Computed values

cubic potassium bismuthide / GW (G0W0@PBE) / calculated lowest direct bandgap 0.675 eV
NbReSe<sub>4</sub> (P-6m2) / PBE+D3(BJ) / density 8.157 g/cc / mean nearest-neighbor separation 2.553 angstrom / lattice parameter along the a axis 3.382 angstrom / lattice constant c 12.23 angstrom / mean Nb-site bond distance (CN = 6) 2.584 angstrom
Ni3AgAl4 (Cmmm), +1.5% biaxial strain in the (001) plane / PBEsol / maximum first-shell Ni–neighbour separation r<sub>max</sub> 3.195 angstrom / out-of-plane strain normal to (001) -1.420 %
NaLiAl<sub>2</sub>O<sub>4</sub> (C2/m), +3.6% shear strain between [001] and [010] / PBEsol / calculated band gap 5.50 eV
WMoSe<sub>2</sub>Te<sub>2</sub> (P3m1), -0.8% uniaxial strain along [1-100] / rev-vdW-DF2 / volume per atom 22.8 Å³ per atom
SnSiO4 (Cmmm) / LDA / bulk modulus B 248 GPa
RuPb2SbO6 (P4/mmm), at 4 GPa / r²SCAN / volume per atom 12.7 Å³ per atom
TiFeO3 (R3c), at 5 GPa / r²SCAN / maximum spin magnetic moment on a single atom 3.744 Bohr magnetons; vs experiment: TiFeO3 (ilmenite, R-3) at ambient pressure: ordered moment 4 μB (for Fe)
In6PAs5 (P3m1), -2.4% biaxial strain in the (0001) plane / r²SCAN / out-of-plane strain normal to (0001) 1.447 %
Ga<sub>2</sub>AlSb<sub>3</sub> (Imm2), -3% uniaxial strain along [100] / PBEsol / strain energy 7.063 meV per atom / σ (uniaxial, tension positive) -2.615 GPa
Mg2Zn4S3Se3 (P3m1) / r²SCAN / formation energy -1.09 eV/atom
ReSeTe (P6<sub>3</sub>mc) / LDA (remark: doubtful: it includes the strain energy of another functional's geometry) / formation energy 0.05 eV/atom
FePtMn<sub>2</sub> (F-43m) / rSCAN (remark: doubtful: it includes the strain energy of another functional's geometry) / formation energy -0.11 eV/atom
Cs<sub>2</sub>SnBr<sub>3</sub>I<sub>3</sub> (R3m), -1% biaxial strain in the (11-20) plane / r²SCAN / lattice parameter along the a axis 8.121 angstrom / lattice constant c 19.46 angstrom / density 4.466 g/cc / mean nearest-neighbor separation 3.014 angstrom / shortest Br–neighbor distance in the first coordination shell 2.638 angstrom / maximum first-shell Br–neighbour separation r<sub>max</sub> 2.641 angstrom
ordered Hf<sub>0.5</sub>Zr<sub>0.5</sub>O<sub>2</sub> (Cmmm) / PBE / volume per atom 12.9 Å³ per atom
Hg3SSeTe (P3m1), +1.6% biaxial strain parallel to (0001) / revPBE / strain energy 3.430 meV per atom / ⟨σ<sub>∥</sub>⟩ (tension positive) 1.079 GPa
CdO, sheet, +1.2% biaxial strain in its plane / PBE / largest normal-mode wavenumber at the simulation cell's Brillouin-zone center 429.4 1/cm / strain energy 4.614 meV per atom / mean normal membrane stress (tension positive) 1.384 N/m
CoCuAl3 (P3m1) / LDA / N(E) within ~0.2 eV of E<sub>F</sub> 0.278 states/eV per atom
Ir<sub>2</sub>Ni<sub>2</sub>SiGe<sub>3</sub> (Pm) / RPBE / N(E) within ~0.2 eV of E<sub>F</sub> 0.316 states/eV per atom
β-lithium sulfate (P2<sub>1</sub>/c) / HSE03 / calculated lowest direct bandgap 7.892 eV
InP (indium phosphide), -2.25% uniaxial strain along [110], other dimensions held / PET-OMat-S (machine-learned potential) (remark: without LO-TO splitting) / highest optical phonon frequency at Γ 294 1/cm; vs experiment: unstrained InP (zinc blende (B3), F-43m): highest zone-centre phonon 306.9 cm⁻¹ (confocal micro-Raman)
Mg<sub>6</sub>ZnS<sub>7</sub> (R-3m), +2% uniaxial strain along [0001] / PBEsol / CBM effective mass 0.40 m_e
ZrHfGe<sub>2</sub>Si<sub>2</sub> (C2) / PBEsol / formation energy -0.60 eV/atom
Se (selenium) (P3<sub>1</sub>21), +1.5% biaxial strain in the (0001) plane / PET-MAD-S 1.6+D3(BJ) (machine-learned potential) (remark: doubtful: it relaxed to a cell whose proportions differ from the given one's by over 8%) / strain energy 0.647 meV per atom / ⟨σ<sub>∥</sub>⟩ (tension positive) 0.229 GPa